{"formula": "In3AlP2Sb2", "sg": "Pm", "xc": "mBEEF", "computed widest gap near the Fermi level [eV]": 0.232, "computed gap between filled and empty levels [eV]": 0.232}
{"formula": "zinc metasilicate (ZnSiO₃)", "sg": "Ibam, #72", "xc": "r²SCAN+rVV10", "computed widest gap near the Fermi level [eV]": 3.933, "computed gap between filled and empty levels [eV]": 3.933}
{"formula": "Cs2AuBi", "sg": "Cmcm", "case": "neutral Au-on-Cs antisite, 32-atom cell", "xc": "PBEsol0", "computed widest gap near the Fermi level [eV]": 1.757, "computed gap between filled and empty levels [eV]": 1.757}
{"formula": "CdZn3Se4", "sg": "Pmm2", "case": "In substituting for Zn (site 2 of 2), 1 in 12", "xc": "r2SCAN", "computed widest gap near the Fermi level [eV]": 1.282, "computed gap between filled and empty levels [eV]": 0.000, "experiment": "CdZn3Se4 (alloy, F-43m): band gap 2.46 eV (film, 15 K, photoluminescence)"}
{"formula": "BaScAuTe₃", "sg": "Cmcm, #63", "case": "As-on-Te substitution (3-fold site), site fraction 1/18", "xc": "HSE06", "remark": "doubtful: the run may have ended in a false, metastable or unconverged electronic or spin state", "computed widest gap near the Fermi level [eV]": 0.829, "computed gap between filled and empty levels [eV]": 0.000}
{"formula": "Cs₂MgFeC₆N₆", "sg": "Fm-3m, #225", "case": "Al-on-C substitution, site fraction 1/12", "xc": "GW (G0W0@r²SCAN)", "computed widest gap near the Fermi level [eV]": 2.592, "computed gap between filled and empty levels [eV]": 1.871}
{"formula": "chalcopyrite silver aluminium selenide", "case": "Rh-on-Al substitution, site fraction 1/8", "xc": "HSE06", "remark": "doubtful", "computed widest gap near the Fermi level [eV]": 0.729, "experiment": "undoped AgAlSe2 (I-42d): band gap 2.7 eV (powder, diffuse reflectance)"}
{"formula": "HfSSe", "sg": "P1, #1", "case": "As-on-Se substitution (site 1 of 5), site fraction 1/10", "xc": "r²SCAN+D3(BJ)", "computed widest gap near the Fermi level [eV]": 0.619, "computed gap between filled and empty levels [eV]": 0.000}
{"formula": "NaBa₄B₃N₆", "sg": "Im-3m, #229", "case": "neutral native N interstitial, 28-atom supercell", "xc": "WC", "computed widest gap near the Fermi level [eV]": 1.107, "computed gap between filled and empty levels [eV]": 0.660}
{"formula": "Si₅C₇", "sg": "Pm, #6", "case": "neutral vacant Si site (site 4 of 5), 24-atom supercell", "xc": "HSE06", "computed widest gap near the Fermi level [eV]": 1.779, "computed gap between filled and empty levels [eV]": 1.779}
{"formula": "Sr2Hf3S8", "sg": "C2/m", "case": "P substituting for S (site 2 of 3), 1 in 16", "xc": "M05-2X", "computed widest gap near the Fermi level [eV]": 3.787, "computed gap between filled and empty levels [eV]": 3.787, "net spin moment of the cell [μB]": 1, "largest spin moment on one atom [μB]": 0.363}
{"formula": "arsenic tritelluride (As₂Te₃)", "sg": "P-1, #2", "case": "Br-on-Te substitution (6-fold site), site fraction 1/21", "xc": "HSE06+D3(BJ)", "computed widest gap near the Fermi level [eV]": 0.269, "computed gap between filled and empty levels [eV]": 0.000, "experiment": "undoped As2Te3 (monoclinic, C2/m): band gap 1.0 eV (0 K)"}
{"formula": "Rb₂H₂SeO₂Cl₄", "sg": "Cmc2₁, #36", "case": "neutral Li at an interstitial site, 44-atom supercell", "xc": "HSE06", "remark": "doubtful", "computed widest gap near the Fermi level [eV]": 2.129}
{"formula": "K3NO3", "sg": "I4cm", "case": "Sr substituting for K (6-fold site), 4.17% Sr", "xc": "HSE06", "computed widest gap near the Fermi level [eV]": 0.784, "net spin moment of the cell [μB]": 1, "largest spin moment on one atom [μB]": 0.095}
{"formula": "Ba3Ti2SnO9", "sg": "P-3m1", "case": "neutral O interstitial, 30-atom cell", "xc": "HSE06", "computed widest gap near the Fermi level [eV]": 4.017, "computed gap between filled and empty levels [eV]": 4.017}
{"formula": "BiGaO₃", "sg": "P-1, #2", "case": "neutral native O interstitial, 30-atom supercell", "xc": "DD-RSH-CAM", "computed widest gap near the Fermi level [eV]": 3.917, "computed gap between filled and empty levels [eV]": 3.917}
{"formula": "InGaBP₃", "sg": "Imm2, #44", "case": "neutral In antisite on the Ga site, 30-atom supercell", "xc": "r²SCAN+SOC", "computed widest gap near the Fermi level [eV]": 0.574, "computed gap between filled and empty levels [eV]": 0.574}
{"formula": "ordered In₀.₅Ga₀.₅Se₀.₆₂₅Te₀.₃₇₅", "sg": "Pm, #6", "case": "As-on-Te substitution (site 3 of 3), site fraction 1/6", "xc": "HSE06+D3(BJ)", "computed widest gap near the Fermi level [eV]": 0.833, "computed gap between filled and empty levels [eV]": 0.000}
{"formula": "ordered GaAs₀.₆₂₅Sb₀.₃₇₅", "sg": "Pmm2, #25", "xc": "HSE06", "computed widest gap near the Fermi level [eV]": 0.671, "computed gap between filled and empty levels [eV]": 0.671}
{"formula": "ordered ZnS₀.₇₅Se₀.₂₅", "sg": "Pmc2₁, #26", "case": "Ga-on-Zn substitution (site 2 of 4), site fraction 1/16", "xc": "HSE06", "computed widest gap near the Fermi level [eV]": 1.866, "computed gap between filled and empty levels [eV]": 0.000}
{"formula": "In2Te3", "sg": "P1", "case": "Al substituting for In (4-fold site), 1 in 14", "xc": "r2SCAN", "remark": "doubtful: the cells may differ in a second way, such as a distortion that only some of them made, so their differences needn't come from the stated change", "computed widest gap near the Fermi level [eV]": 0.771, "computed gap between filled and empty levels [eV]": 0.771, "experiment": "undoped In2Te3 (sphalerite, high-temperature, F-43m): band gap 1.0 eV (298 K, approximate)"}
{"formula": "HfS₂Cl₂", "case": "two-dimensional crystal", "xc": "WC", "computed widest gap near the Fermi level [eV]": 1.750, "computed gap between filled and empty levels [eV]": 1.750}
{"formula": "In5Ga3As8", "sg": "P3m1", "xc": "r²SCANh", "computed widest gap near the Fermi level [eV]": 0.620, "computed gap between filled and empty levels [eV]": 0.620}
{"formula": "Al21SiP11As9", "sg": "P3", "xc": "HSE06", "computed widest gap near the Fermi level [eV]": 1.820, "computed gap between filled and empty levels [eV]": 0.000}
{"formula": "SrAl2Se4", "sg": "Cccm", "case": "Sn substituting for Al, 1 in 16", "xc": "r2SCAN", "computed widest gap near the Fermi level [eV]": 1.546, "computed gap between filled and empty levels [eV]": 0.489}
{"formula": "ordered Cd₀.₂₅Zn₀.₇₅S₀.₅Se₀.₅", "sg": "P-4m2, #115", "case": "P-on-S substitution, site fraction 1/8", "xc": "PBEsol", "computed widest gap near the Fermi level [eV]": 1.076, "computed gap between filled and empty levels [eV]": 0.000}
{"formula": "BaRhSbO₆", "sg": "P312, #149", "case": "S-on-O substitution, 16.7% S-doped", "xc": "r2SCAN", "computed widest gap near the Fermi level [eV]": 1.362, "computed gap between filled and empty levels [eV]": 0.000}
{"formula": "ScGa4Al3N8", "sg": "Cm", "case": "Zn substituting for Ga (site 4 of 4), 1 in 8", "xc": "PBEsol", "remark": "doubtful", "computed widest gap near the Fermi level [eV]": 2.427}
{"formula": "chalcopyrite copper aluminium diselenide", "case": "Hg-on-Al substitution, site fraction 1/8", "xc": "HSE06", "computed widest gap near the Fermi level [eV]": 1.942, "computed gap between filled and empty levels [eV]": 0.000, "experiment": "undoped CuAlSe2 (I-42d): band gap 2.61 eV (diffuse reflectance)"}
{"formula": "MnCr₂Se₄", "sg": "Fd-3m, #227", "case": "neutral O at an interstitial site, 28-atom supercell", "xc": "r²SCAN0", "computed widest gap near the Fermi level [eV]": 1.786, "computed gap between filled and empty levels [eV]": 1.786, "net spin moment of the cell [μB]": 44, "largest spin moment on one atom [μB]": 4.505}
{"formula": "thorium(IV) nitride (Th₃N₄)", "sg": "R-3m, #166", "case": "neutral vacant Th site (6-fold site), 28-atom supercell", "xc": "SOGGA", "remark": "doubtful", "computed widest gap near the Fermi level [eV]": 1.229, "experiment": "undoped Th3N4 (R-3m): band gap 1.7 eV"}
{"formula": "YScN₂", "sg": "R-3m, #166", "case": "neutral vacant Y site, 28-atom supercell", "xc": "v2-sregTM", "remark": "doubtful: the moment doesn't fit the electron count, so bands are partly filled on this k-mesh", "computed widest gap near the Fermi level [eV]": 0.666, "computed gap between filled and empty levels [eV]": 0.000}